Simulation summary

SrMn<sub>2</sub>As<sub>2</sub> (P-3m1), under biaxial strain of +2% in the (0001) plane, other dimensions fixed; r2SCAN (remark: not the ground state); density of states within about 0.2 eV of the Fermi level: 0.858 states/eV per atom; spin polarisation near the Fermi level: -36.83 %; largest spin moment on one atom: 3.907 μB; vs observed: unstrained SrMn2As2 (trigonal CaAl2Si2-type, P-3m1): ordered moment 3.6 μB (for Mn, neutron diffraction)
Ge8S2Se5Te (Pm), +2% uniaxial strain along [100]; HSE06@PBE; theoretical smallest direct gap: 1.235 eV
hexagonal InGaO3 (P63/mmc); LDA; hole mass (harmonic mean over directions): 1.576 m_e
Co<sub>2</sub>Rh (I4/mcm), lattice fixed to that of Co<sub>2</sub>Cu; vdW-DF-C09; density of states within about 0.2 eV of the Fermi level: 1.238 states/eV per atom; spin polarisation near the Fermi level: -18.87 %; largest spin moment on one atom: 1.551 μB